r2SCAN meta-GGA gives HfSi3O8 [P3m1] a volume of 19.6 Å³/atom. DFT (PBE) gives Cs2MoNaF6 [Fm-3m] (ε_biax = +1.2% in the (111) plane) (remark: without LO-TO splitting) a highest zone-center phonon frequency of 476 cm-1. Measurements on Ni3Al (L12, Pm-3m) at ambient pressure find a saturation moment per atom of 0.0575 μB. r2SCAN meta-GGA predicts that γ′-Ni3Al [Pm-3m] (under 16 GPa) has a net magnetic moment of 0.21 μB/atom. Experimentally, MgCo6Ge6 (P6/mmm) has a volume of 13.27 Å³/atom (diffraction). DFT (PBEsol) gives MgCo6Ge6 [P6/mmm] a volume of 12.7 Å³/atom. DFT (PBEsol) predicts that Ir2Cu [P4/mmm] has a bulk modulus of 225 GPa. Tersoff (force field) gives Si5C [I-4m2] (+2% [001] uniaxial strain) (remark: doubtful: it relaxed to a cell whose proportions differ from the given one's by over 8%) an energy relative to the unstrained cell of 2.318 meV/atom and a uniaxial stress, positive in tension of 2.341 GPa. PBE+D3(BJ) gives HfSn3S3Se5 [Pm] (ε_biax = -1.5% in the (001) plane) an energy relative to the unstrained cell of 4.619 meV/atom and a mean in-plane stress, positive in tension of -2.022 GPa. MACE-MPA-0 (machine-learned potential) gives ZrMoN2 [P-3m1] a bulk modulus of 274 GPa.